How well do first-principles methods describe SrPdAs (P63/mmc)?

### Lattice constant a
| source | value | notes |
|---|---|---|
| DFT-PBEsol | 4.245 Å | calculated |
| DFT (r2SCAN) | 4.28 Å | calculated |
| measured | 4.242 Å | 295 K, powder XRD |

### Lattice constant c
| source | value | notes |
|---|---|---|
| DFT-PBEsol | 8.872 Å | calculated |
| DFT (r2SCAN) | 8.976 Å | calculated |
| measured | 9.01 Å | 295 K, powder XRD |